Simulation summary

r2SCAN gives Be4Zn2As2Te3 (space group I-4m2) an E_f of -0.3 eV atom⁻¹.
r2SCAN predicts that TcWTa₂Y₁₂O₂₈ (space group #3) has an E_f of -3.5 eV atom⁻¹.
r2SCAN gives V6Ag3C4 (space group P-31m) an E_f of -0.4 eV atom⁻¹.
r2SCAN+D4 predicts that NbTi₂Cl₃ (space group #12) has an E_f of -1.3 eV atom⁻¹.
r2SCAN predicts that La32Sn23 (space group I-4) has an E_f of -0.9 eV atom⁻¹.
r2SCAN predicts that TiMnP (space group Pnma) has an E_f of -1.1 eV atom⁻¹.
r2SCAN+rVV10 predicts that SiBCP (space group Pmn21) has an E_f of -0.3 eV atom⁻¹.
r2SCAN predicts that Hg₃Ti₅B₄CN (space group #156) has an E_f of -0.9 eV atom⁻¹.
r2SCAN+rVV10 predicts that TaO2F (space group Imma) has an E_f of -3.3 eV atom⁻¹.
r2SCAN gives Pd₉Hf₃K₂P₇ (space group #174) an E_f of -0.8 eV atom⁻¹.
HSE06 gives Zn₄PS₂Cl (space group #82) an E_f of -0.8 eV atom⁻¹.
HSE06 gives germanium dioxide (space group #87) an E_f of -1.7 eV atom⁻¹. Experiment gives GeO2 (amorphous) a formation enthalpy of -128.4 kcal/mol (298 K).
r2SCAN predicts that CdZn7Se8 (space group F-43m) has an E_f of -0.8 eV atom⁻¹.
r2SCAN+D4 predicts that Lu₃C (space group #164) has an E_f of -0.3 eV atom⁻¹.
r2SCAN predicts that NiRh8 (space group I4/mmm) has an E_f of 0.0 eV atom⁻¹.
r2SCAN gives Tb2OSeF2 (space group P63/m) an E_f of -3.8 eV atom⁻¹.
r2SCAN predicts that Zr₂HfPS₄ (space group #166) has an E_f of -1.7 eV atom⁻¹.
r2SCAN predicts that TiBe2 (space group P6/mmm) has an E_f of -0.2 eV atom⁻¹.
r2SCAN gives titanium dioxide (space group #139) an E_f of -3.3 eV atom⁻¹. Experiment gives TiO2 (P42/mnm) a formation enthalpy of -943.9 kJ/mol, or -3.261 eV/atom (298 K, CODATA review of thermochemical data).
r2SCAN predicts that NaLiGeWN₄ (space group #82) has an E_f of -0.4 eV atom⁻¹.
r2SCAN predicts that Sc₃CsTe₄ (space group #166) has an E_f of -1.4 eV atom⁻¹.
r2SCAN predicts that YPd4HgCd (space group Cmmm) has an E_f of -0.6 eV atom⁻¹.
r2SCAN predicts that ReV₃C₃ (space group #217) has an E_f of -0.5 eV atom⁻¹.
PBE0 predicts that Ba₇Ca₈PdO₃₂ (space group #1) (no spin) has an E_f of -1.8 eV atom⁻¹.